GGA-PBEsol run on MoAgZn2 (P4/mmm) finished: E_form = 0.03 eV per atom
GGA-PBEsol run on orthorhombic Na2PbI4 (Cmmm), (001) biaxial strain, ε = +2.4% (remark: without LO-TO splitting) finished: highest-frequency Γ mode without LO–TO splitting = 153 1/cm
r²SCAN run on rhombohedral In2NAs (R3m) finished: atomic volume = 21.5 A^3/atom
PET-OMat-S (machine-learned potential) run on trigonal ordered Ta0.5Nb0.5SiC2 (P3m1), (10-10) biaxial strain, ε = -4.5% finished: atomic volume = 11.7 A^3/atom
PET-OMat-S (machine-learned potential) run on MoNb2AlC2 (P3m1) finished: elastic stiffness coefficient c44 = 130.4 GPa, Poisson's ratio νH in the Hill approximation = 0.257, vL (polycrystal) = 7.071 km/s, transverse sound velocity vt of the polycrystalline aggregate = 4.046 km/s, θD from the mean sound velocity = 564.8 K
HSEsol run on D019 WCo3 (P63/mmc), [0001] axis strained uniaxially by -3% finished: calculated bandgap = 0.00 eV
B1WC run on monoclinic GaPS2Se2 (C2) finished: calculated lowest direct bandgap = 3.074 eV
AFQMC run on cubic AlSb (F-43m) finished: atomic volume = 28.9 A^3/atom; vs measured: volume 28.86 Å³/atom (diffraction)